Calculated properties

crystal  symmetry  system  method  remark  result  experiment
CsLiMnTe2  I-4m2, No. 119  neutral lithium self-interstitial, 45-site supercell  DFT-HSE06  not the ground state  computed largest energy gap near the Fermi level 2.041 eV; computed energy separation between the highest filled and lowest empty states 0.178 eV; total spin moment ms of the cell 44 μB; maximum spin magnetic moment on a single atom 4.613 μB  -
Sn2Ge2SeTe3  Cm, No. 8  substitutional bromine on the tellurium site (site 3 of 3), 8.33% Br doping  DFT-r2SCAN  -  computed largest energy gap near the Fermi level 0.494 eV; computed energy separation between the highest filled and lowest empty states 0.000 eV  -
La3InO6  Cmc2_1, No. 36  substitutional iron on the indium site, on 1 of 4 sublattice sites  DFT-HSE06  -  computed largest energy gap near the Fermi level 4.217 eV; computed energy separation between the highest filled and lowest empty states 4.217 eV; total spin moment ms of the cell 5 μB; maximum spin magnetic moment on a single atom 3.924 μB  -
Mn3PtS8  R-3m, No. 166  neutral platinum-on-sulfur antisite (next to 3 Mn), 24-site supercell  r²SCAN+rVV10  -  computed largest energy gap near the Fermi level 0.529 eV; computed energy separation between the highest filled and lowest empty states 0.529 eV  -
strontium tungstate  C2/c, No. 15  -  DFT-HSE06  -  computed largest energy gap near the Fermi level 5.946 eV; computed energy separation between the highest filled and lowest empty states 5.946 eV  -
BaSrGa4O8  P-31m, No. 162  neutral missing oxygen atom (4-fold site), 42-site supercell  DFT-HSE06  -  computed largest energy gap near the Fermi level 3.821 eV; computed energy separation between the highest filled and lowest empty states 3.821 eV  -
trirutile magnesium tantalate  -  substitutional ruthenium on the tantalum site, on 1 of 8 sublattice sites  DFT (LDA)  doubtful  computed largest energy gap near the Fermi level 1.205 eV  undoped MgTa2O6 (P42/mnm): band gap = 4.28 eV (absorption edge in optical transmission)
AgCuHgSnS4  I-4  -  HSE06+SOC  -  computed largest energy gap near the Fermi level 0.797 eV; computed energy separation between the highest filled and lowest empty states 0.797 eV  -